Calculated properties

Crystal & Symmetry & Case & Functional & Remark & Result & observed \\
\hline
GeS & R3m & - & HSE06 & - & theoretical direct gap E$_g$^dir 0.74 eV & GeS (Pnma): smallest direct gap 1.7 eV (single crystal, 20 K, photoreflectance) \\
hexagonal TlMgBr$_3$ & P6$_3$/mmc, #194 & - & r2SCAN & - & density 5.14 g/cm^3; E$_{hull}$ (compound itself excluded from the hull) 35 meV per atom; cohesion energy 2.96 eV per atom & - \\
cubic Ba$_2$Ag & Fm-3m, #225 & - & r2SCAN & - & atomic volume 44.6 Å3/atom & - \\
Mg6Ni8Zn8Ge7 & Fm-3m & - & r2SCAN & - & atomic volume 14.6 Å3/atom & - \\
CuPt-ordered In$_2$SbAs & - & - & r2SCAN & - & magnetization M 0.00 μ_B/atom & - \\
cubic K$_3$TaSe$_4$ & I-43m, #217 & no spin & r2SCAN & - & atomic volume 32.5 Å3/atom & - \\
rhombohedral K$_4$CuAs$_2$ & R-3m, #166 & - & PBE & - & magnetization M 0.14 μ_B/atom & - \\
Sr2SiSe4 & P21 & - & PBE & - & atomic volume 29.0 Å3/atom & - \\
Li2Mo3Se4 & P1 & - & r2SCAN & - & density 6.07 g/cm^3; E$_{hull}$ (compound itself excluded from the hull) -6 meV per atom; cohesion energy 4.25 eV per atom & - \\
Cs2GeO3 & Cmc21 & - & PBE & - & atomic volume 23.5 Å3/atom & Cs2GeO3 (P21/c): volume 22.51 Å³/atom (diffraction) \\
hexagonal GdFe$_3$B$_2$ & P6/mmm, #191 & - & r2SCAN & - & formation energy from the elements -0.20 eV per atom & - \\
rhombohedral TaTeI & R3m, #160 & - & r2SCAN & - & formation energy from the elements -0.37 eV per atom & - \\
YFe8Co4 & I4/mmm & - & r2SCAN & - & atomic volume 12.9 Å3/atom & - \\
orthorhombic BaMgF$_4$ (barium magnesium tetrafluoride) & Cmc2$_1$, #36 & - & r2SCAN & without LO-TO splitting & highest-frequency Γ mode without LO–TO splitting 515 cm-1 & - \\
cubic Tl$_2$SiF$_6$ (thallium fluorosilicate) & Fm-3m, #225 & - & r2SCAN+rVV10 & - & static k value 10.5 & - \\
CsLiSn2 & Fd-3m & - & HSE06 & - & theoretical energy band gap 0.73 eV & - \\
TaNi3 & P63/mmc & - & r2SCAN & - & atomic volume 12.0 Å3/atom & TaNi3 (Pmmn): volume 12.34 Å³/atom (diffraction) \\
LiMnPdSi & F-43m & - & r2SCAN & - & density 6.15 g/cm^3; cohesion energy 3.86 eV per atom; DOS at the Fermi level 0.223 per eV per atom & - \\
POCl3 & Pnma & - & HSE06 & - & theoretical direct gap E$_g$^dir 6.19 eV & - \\
tetragonal AcFe$_2$P$_2$ & I4/mmm, #139 & - & r2SCAN+rVV10 & - & magnetization M 0.00 μ_B/atom & - \\
monoclinic Li$_4$CrMn$_2$P$_3$ & P2$_1$/m, #11 & - & r2SCAN & - & maximum on-site magnetic moment 3.84 μB; magnetisation μ$_{0M}$ 0.00 T; FM stabilisation energy against the most favourable competing order -496 meV per magnetic atom & - \\
orthorhombic EuAuGe & Imm2, #44 & - & PBE & - & magnetization M 2.35 μ_B/atom & - \\
Ti5Sb3Se & P63/mcm & - & r2SCAN & - & atomic volume 18.4 Å3/atom & - \\
orthorhombic AgTiBS$_4$ & Cmcm, #63 & - & r2SCAN & - & formation energy from the elements -0.68 eV per atom & - \\